{"formula": "CdBiP", "sg": "C2", "xc": "r2SCAN+rVV10", "volume [Å³ per atom]": 27.2}
{"formula": "Y2CuO4", "sg": "Cmce", "xc": "r2SCAN+U", "volume [Å³ per atom]": 12.6}
{"formula": "Na2SnBr4", "sg": "Cmmm", "xc": "r2SCAN+rVV10", "volume [Å³ per atom]": 29.8}
{"formula": "CrIr3", "sg": "Pm-3m", "xc": "r2SCAN", "volume [Å³ per atom]": 13.8}
{"formula": "cesium hexafluoroarsenate (CsAsF6)", "sg": "R-3", "xc": "r2SCAN", "volume [Å³ per atom]": 17.0}
{"formula": "V2GeC MAX phase", "case": "spin polarization neglected", "xc": "r2SCAN", "volume [Å³ per atom]": 11.7}
{"formula": "CaMn3Ti4O12", "sg": "Im-3", "xc": "r2SCAN", "volume [Å³ per atom]": 10.5}
{"formula": "Hg2ZnS3", "sg": "Cmc21", "xc": "r2SCAN+rVV10", "volume [Å³ per atom]": 23.3}
{"formula": "ZrRh6Ge3P", "sg": "P-6m2", "xc": "r2SCAN", "volume [Å³ per atom]": 14.7}
{"formula": "rhodium (Rh)", "sg": "Fm-3m", "xc": "r2SCAN", "volume [Å³ per atom]": 13.7, "experimental value": "volume 13.75 Å³/atom (diffraction)"}
{"formula": "Ca2Ni7", "sg": "R-3m", "xc": "r2SCAN", "volume [Å³ per atom]": 13.9}
{"formula": "FeAlTiO5", "sg": "Cmc21", "xc": "r2SCAN+U", "volume [Å³ per atom]": 10.8}
{"formula": "cobalt diarsenide (CoAs2)", "sg": "P21/c", "xc": "r2SCAN", "volume [Å³ per atom]": 15.3, "experimental value": "volume 15.42 Å³/atom (diffraction)"}
{"formula": "HCl", "sg": "Cmc21", "xc": "r2SCAN+rVV10", "volume [Å³ per atom]": 18.0, "experimental value": "volume 19.77 Å³/atom (diffraction)"}
{"formula": "Sr3Au8", "sg": "Immm", "xc": "r2SCAN", "volume [Å³ per atom]": 23.8}
{"formula": "Ca2Ni3O8", "sg": "C2/m", "xc": "r2SCAN+U", "volume [Å³ per atom]": 11.0}
{"formula": "GeSi2Se6", "sg": "C2/c", "xc": "r2SCAN", "volume [Å³ per atom]": 26.9}
{"formula": "NaCe(SO4)2·H2O", "sg": "P32", "xc": "r2SCAN+U", "volume [Å³ per atom]": 12.2}
{"formula": "PtAg8", "sg": "I4/mmm", "xc": "r2SCAN", "volume [Å³ per atom]": 17.0}
{"formula": "tetragonal dimanganese boride", "xc": "r2SCAN", "volume [Å³ per atom]": 9.2, "experimental value": "volume 9.29 Å³/atom (diffraction)"}
{"formula": "ScGaO3", "sg": "C2/m", "xc": "r2SCAN", "volume [Å³ per atom]": 11.8}
{"formula": "Ca2Pt12Si7", "sg": "P-3", "xc": "r2SCAN", "volume [Å³ per atom]": 15.8}
{"formula": "Co3O2F4", "sg": "P21/c", "xc": "r2SCAN+U", "volume [Å³ per atom]": 10.8}
{"formula": "BaAgSeF", "sg": "P4/nmm", "xc": "r2SCAN", "volume [Å³ per atom]": 22.5}
{"formula": "Sn3Te4", "sg": "R-3m", "xc": "optB86b-vdW", "volume [Å³ per atom]": 32.0}
{"formula": "FeC2O4·2H2O", "sg": "C2/c", "xc": "r2SCAN", "volume [Å³ per atom]": 9.7, "experimental value": "volume 9.97 Å³/atom (293 K, diffraction)"}
{"formula": "CaAuTl", "sg": "Pnma", "xc": "r2SCAN", "volume [Å³ per atom]": 24.7}
{"formula": "AlB2-type chromium diboride", "xc": "r2SCAN", "volume [Å³ per atom]": 7.8, "experimental value": "volume 7.82 Å³/atom (diffraction)"}
{"formula": "Hg2GeSiAs4", "sg": "I-4", "xc": "r2SCAN+rVV10", "volume [Å³ per atom]": 24.4}
{"formula": "RbPb2F5", "sg": "I4/mcm", "xc": "r2SCAN+rVV10", "volume [Å³ per atom]": 18.3}
{"formula": "AgMg2GaS4", "sg": "I-42m", "xc": "r2SCAN", "volume [Å³ per atom]": 22.1}
{"formula": "Ge3Se4", "sg": "C2/m", "xc": "optB86b-vdW", "volume [Å³ per atom]": 23.0}